Computed values

Formula	Symmetry	System	observed	Method	Remark	Result
ordered In0.5Ga0.5Sb	R-3m	-	-	PET-MAD-S 1.6 (machine-learned potential)	without LO-TO splitting	highest Γ-point phonon frequency 117 cm-1
B3 Ga1 N2 P2	Pmm2	under an applied pressure of 2 GPa	-	optB86b-vdW	-	directionally averaged hole effective mass (harmonic mean) 0.384 mₑ
AlB2-type YB2	P6/mmm	+2% biaxial strain in the (0001) plane	-	DFT (r2SCAN)	without LO-TO splitting	highest Γ-point phonon frequency 597 cm-1
ordered Mg0.375Zn0.625Te	Pmm2	ordered Pmm2 structure with 54% unlike-atom pairs	-	HSE06@PBE	-	computed smallest direct gap 2.271 eV
Fe4PtPdNi2	Pmm2	-4.5% biaxial strain in the (100) plane	-	DFT-PBEsol	-	a-axis lattice constant 3.813 Å; lattice parameter b 3.490 Å; lattice constant c 7.014 Å; ρ_calc 11.43 g/cc; mean distance to the closest neighbouring atom 2.461 Å; shortest center-to-vertex distance in the Ni coordination polyhedron 2.446 Å
zinc-blende InSb	-	-	volume = 33.85 Å³/atom (diffraction)	MS2	-	cell volume per atom 34.7 Å3/atom
ordered Nb0.25Ta0.75O2	Cm	-	-	MACE-MPA-0 (machine-learned potential)	-	cell volume per atom 13.5 Å3/atom
Au1 Fe1 V2	P4/mmm	under an applied pressure of 4 GPa	-	PET-OMat-S (machine-learned potential)	-	cell volume per atom 13.7 Å3/atom
C2 Si1 Ti1	P6_3mc	-	-	SevenNet-0 (machine-learned potential)	-	formation energy per atom -0.27 eV/atom
As3 In2 P1 Sb2	Pmm2	-	-	r2SCAN+rVV10	doubtful	DOS near EF (about ±0.2 eV) 0.271 states/eV per atom
O8 Ti1 V1 W2	Pmmm	[010], [001] shear strain component = +1.8%	-	DFT-PBE	doubtful	τ 0.937 GPa
Rb3K3Ag2O2	Pmmm	-	-	MACE-MPA-0 (machine-learned potential)	-	bulk elastic modulus 13 GPa
NaZn2Mg2	I4/mmm	-	-	DFT (LDA)	-	DOS near EF (about ±0.2 eV) 0.399 states/eV per atom
B2 P1 Sb1	P3m1	-	-	DFT-PBE	-	formation energy per atom 0.15 eV/atom
Cd4 Fe6 Mo1 O16	C2	-	-	DFT (r2SCAN)	-	total magnetic moment per atom 0.00 μB per atom
ZrSi3O8	P2/m	-	-	vdW-DF-cx	doubtful	electron effective mass 0.82 mₑ
Ga1 Mn3 N1	Pm-3m	nonmagnetic calculation	Ga1 Mn3 N1 (Pm-3m): volume = 11.85 Å³/atom (diffraction)	DFT-PBEsol	-	cell volume per atom 10.2 Å3/atom
As2 Ga4 In1 Sb3	R3m	-	-	PET-OMAD-S (machine-learned potential)	without LO-TO splitting	highest Γ-point phonon frequency 244 cm-1
Ge3PbC4	P3m1	-	-	DFT (r2SCAN)	-	DOS near EF (about ±0.2 eV) 0.480 states/eV per atom
Ag3 Cu2 Ga1 Ni2	Pmmm	-	-	vdW-DF-cx	doubtful: it includes the strain energy of another functional's geometry	formation energy per atom 0.03 eV/atom
ordered Sn0.5Ge0.5Te2	Cmc2_1	(010) biaxial strain, ε = +1.5%	-	DFT (LDA)	-	cell volume per atom 29.8 Å3/atom
Bi5 Sb3	R3m	-	-	PBE+rVV10L	-	formation energy per atom 0.00 eV/atom
ordered Sc0.5Al0.5N	P-6m2	-	-	DFT-PBE	-	computed smallest direct gap 1.772 eV
Co2 Fe1 Ni1	P4mm	-	-	revTPSS	doubtful: it includes the strain energy of another functional's geometry	formation energy per atom 0.00 eV/atom
ordered Sc0.5Ga0.5N	P4/mmm	-	-	PET-OMAD-S (machine-learned potential)	-	cell volume per atom 10.4 Å3/atom
Ba1 Li4 Mg1 Si2	Pmm2	-	-	DFT (LDA)	doubtful: the average over energy may be far from the value at the Fermi level itself, and can even change the other way	DOS near EF (about ±0.2 eV) 0.176 states/eV per atom
ordered Mg0.5Zn0.5O	I-42d	(100) biaxial strain, ε = -1%	-	DFT-PBEsol	-	cell volume per atom 11.8 Å3/atom
ordered Si0.5Ge2.5N4	Pm	ε_[001] = +1.5%, uniaxial	-	r2SCAN+D3(BJ)-ATM	-	strain-induced change in total energy 2.028 meV per atom; σ (uniaxial, tension positive) 3.675 GPa
O5 Sb1 Ta1	I4mm	-	-	DFT (r2SCAN)	-	computed E_gap 2.52 eV
Hf1 S1 Se3 Ta1	P3m1	-	-	r2SCAN+rVV10	-	formation energy per atom -1.29 eV/atom
Bi1 O6 Pb2 Sc1	P4/mmm	-	-	LAK	-	electron effective mass 0.32 mₑ
Ba1 Tl2	P6_3/mmc	-	-	PBE+D3(BJ)	doubtful	DOS near EF (about ±0.2 eV) 0.199 states/eV per atom